{"compound": "LiYF4", "space_group": "I41/a", "method": "r2SCAN+rVV10", "E_ST (hole) [eV]": 1.76, "hole polaron level above the VBM [eV]": 4.20, "hole polaron migration barrier [eV]": 0.00}
{"compound": "PtAuSe₄", "space_group": "#10", "method": "r2SCAN+D4", "modulus of rigidity [GPa]": 29, "elastic modulus [GPa]": 71}
{"compound": "CaZnSe2", "space_group": "P3m1", "method": "r2SCAN+rVV10", "mean atomic volume [A^3/atom]": 24.8}
{"compound": "CsSm₂CuSe₄", "space_group": "#63", "method": "r2SCAN+rVV10", "E_form [eV/atom]": -1.76}
{"compound": "Bi24Cu7FeO48", "space_group": "C2", "method": "r2SCAN+U", "mean atomic volume [A^3/atom]": 15.3}
{"compound": "SrSO₄", "space_group": "#14", "method": "QSGW with the vertex", "fundamental gap from vertex-corrected quasiparticle self-consistent GW [eV]": 10.74, "vertex-corrected QSGW direct band gap [eV]": 10.76}
{"compound": "K2Ni9In2Sn5", "space_group": "P-3m1", "method": "r2SCAN+rVV10", "⟨γ⟩_Wulff [J/m^2]": 0.45, "fractional area of the dominant set of symmetry-equivalent faces on the Wulff polyhedron [%]": 70, "flatness of the Wulff construction": 4.44, "elongation of the equilibrium morphology": 1, "Wulff crystal sphericity": 0.65, "5 nm particle formation energy [eV/atom]": -0.073}
{"compound": "BeCN₂", "space_group": "#122", "method": "r²SCAN", "mean atomic volume [A^3/atom]": 9.4}
{"compound": "2H-AlP", "method": "HSE06", "mean atomic volume [A^3/atom]": 20.6}
{"compound": "Bi8AuSc7(BO3)16", "space_group": "P-1", "method": "r2SCANh", "magnetization M [μB/atom]": 0.00}
{"compound": "ScMnCo(0 1 1)", "space_group": "#74", "method": "r²SCAN", "specific surface energy [J/m^2]": 1.82}
{"compound": "RuP", "space_group": "#62", "system": "without spin polarization", "method": "r²SCAN", "mean atomic volume [A^3/atom]": 13.4}
{"compound": "Bi2Sn2S5", "space_group": "Pnma", "method": "r²SCAN", "calculated E_g [eV]": 1.15}
{"compound": "Ta₂Nb₂C₃As", "space_group": "#194", "method": "r²SCAN", "mass density [g/cm^3]": 10.82, "E_coh [eV/atom]": 7.51, "Fermi-level density of states [per eV per atom]": 0.24}
{"compound": "CNS₂F₅", "space_group": "#2", "method": "r2SCAN+rVV10", "E_form [eV/atom]": -1.07}
{"compound": "PdCu₅AlAs₂", "space_group": "#160", "method": "r²SCAN", "bulk modulus K [GPa]": 48}
{"compound": "Mg₂CdO₃", "space_group": "#164", "method": "r2SCAN+rVV10", "energy separation to the next conduction band at the CBM [eV]": 4.16, "minimum energy spacing between the highest and second-highest valence bands near the band edge [eV]": 0.00, "hole effective mass in the lightest direction [m_0]": 1.13, "largest principal effective mass of holes [m_0]": 2.79, "energy separation between the VBM and the opposite-spin valence band edge [eV]": 0.00, "splitting between the top two valence bands at the VBM [eV]": 0.00}
{"compound": "ThZrO₄", "space_group": "#4", "method": "HSEsol", "magnetization M [μB/atom]": 0.00}
{"compound": "GaAl₂N₃", "space_group": "#156", "method": "r²SCAN", "modulus of rigidity [GPa]": 126, "elastic modulus [GPa]": 314}
{"compound": "β-SnS", "space_group": "#63", "measured": "SnS (orthorhombic (GeS-type, Pnma)): band gap = 1.16 eV (single crystal, 20 K, x-polarised optical absorption); SnS (orthorhombic, Pnma): smallest direct gap = 1.3 eV (bulk)", "method": "HSE06", "calculated lowest direct bandgap [eV]": 1.11, "calculated electronic band gap E_g with SOC included [eV]": 0.55}
{"compound": "LiRh₄In₅", "space_group": "#65", "method": "r2SCAN+rVV10", "mass density [g/cm^3]": 10.03, "energy relative to competing phases [meV per atom]": 39, "E_coh [eV/atom]": 4.30, "Fermi-level density of states [per eV per atom]": 0.40}
{"compound": "Cs₂Cu₂SnSe₂S₂", "space_group": "#12", "method": "r2SCAN+rVV10", "elongation of the equilibrium morphology": 1.09, "flatness of the Wulff construction": 1.23, "fractional area of the dominant set of symmetry-equivalent faces on the Wulff polyhedron [%]": 31, "⟨γ⟩_Wulff [J/m^2]": 0.33, "5 nm particle formation energy [eV/atom]": -0.748, "Wulff crystal sphericity": 0.91}
{"compound": "CsGe", "space_group": "P-43n", "system": "(210) surface", "method": "r²SCAN", "specific surface energy [J/m^2]": 0.25}
{"compound": "Cs3BSe3", "space_group": "R-3c", "method": "r²SCAN", "bulk modulus K [GPa]": 12}
{"compound": "TaNi4Pb", "space_group": "P4/nmm", "system": "(001) surface", "method": "RPBE", "DFT-RPBE adsorption energy E_ads of H [eV]": -0.08}
{"compound": "La₃YSi₄O₁₃(1 0 0)", "space_group": "#2", "method": "r²SCAN", "ionization potential (IP) [eV]": 5.98}
{"compound": "SnGeTeSe", "space_group": "Pmc21", "method": "HSE06", "calculated E_g [eV]": 0.61}
{"compound": "Hf₃N₄", "space_group": "#62", "measured": "Hf3N4 (I-43d): band gap = 2.05 eV (soft X-ray absorption and emission spectroscopy)", "method": "HSE06", "calculated E_g [eV]": 1.09}
{"compound": "GdHf₆TaO₁₆", "space_group": "#1", "method": "HSEsol", "E_form [eV/atom]": -3.63}
{"compound": "MnInCr4Se8", "space_group": "F-43m", "method": "r²SCAN", "largest atom-resolved magnetic moment [μ_B]": 4.28, "μ_0M_s [T]": 0.66, "abs(P(E_F)) [%]": 90, "energy by which FM order is favored over the best competing order [meV per magnetic atom]": 15}
{"compound": "CaGeO₃ garnet", "method": "HSE06", "calculated lowest direct bandgap [eV]": 4.65, "calculated electronic band gap E_g with SOC included [eV]": 4.58}
{"compound": "NiRuAl₂", "space_group": "#225", "method": "r²SCAN", "E_form [eV/atom]": -0.73}